Computed values

According to PBEsol, Ni₄Co₂FeMn (#25) (in the MnFePd₂Ni₄ lattice) has a net spin moment of 1.5 Bohr magnetons per atom.
According to r²SCAN, CrNbCN (C2/m) has a net spin moment of 0.6 Bohr magnetons per atom.
According to PET-MAD-S 1.6 (machine-learned potential), AlCo₂Si₂ (#164) (sheared by +3.38% between the [1-100] and [11-20] axes) has an energy difference ΔE with respect to the unstrained lattice of 4.828 meV atom⁻¹ and a shear stress τ of 3.820 GPa.
At the rev-vdW-DF2 level, PtV₂Zr₂Se₁₀ (#156) (in the Zr₂Sn₂PtSe₁₀ lattice) shows a net spin moment of 0.2 Bohr magnetons per atom.
According to HSE06, PbInTlCaBr₆ (#146) has a unit-cell parameter a of 8.023 Å, a unit-cell parameter c of 20.34 Å, a calculated density of 4.594 g/cm3 and a mean nearest-neighbour distance of 3.014 Å.
According to PET-OMat-S (machine-learned potential), Pd₄TiGe₃ (#139) (remark: without LO-TO splitting) has a top zone-centre optical mode of 212 cm⁻¹.
At the r²SCAN level, Co3Si (Cmcm) shows a heat of formation of -0.3 eV/atom.
According to DD-RSH-CAM, C₃₀H₃₂N₂O₂ (#2) (at p = 2 GPa) has a calculated smallest valence-to-conduction band gap at the same k-point of 2.192 eV.
As measured, unstrained Ca3GeO (Pm-3m) has a volume of 21.14 Å³/atom (diffraction). According to r²SCAN, Ca₃GeO (#74) (+0.75% uniaxial deformation along [010]) has an atomic volume of 21 Å^3/atom.
According to PBEsol+DMFT, WV₄C₄N (#166) (in the Ti₄WC₄N lattice) has a long-time d-shell moment in the paramagnet (maximum over sites) of 0.283 μ_B, a maximum equal-time d-shell moment of 1.793 μ_B and a quasiparticle mass enhancement 1/Z of 1.275.
According to r2SCAN+rVV10, MnCoSe2 (P-4m2) (remark: doubtful: it relaxed to a cell whose proportions differ from the given one's by over 8%; without LO-TO splitting) has a top zone-centre optical mode of 251 cm⁻¹.
According to BEEF-vdW, TiSc₂O (#194) (ε_biax = +2% in the (0001) plane, all other strains zero) has an electronic density of states near the Fermi level (within about 0.2 eV) of 0.942 states/eV per atom, an energy difference ΔE with respect to the unstrained lattice of 10.01 meV atom⁻¹ and an average in-plane stress (tensile positive) of 4.929 GPa.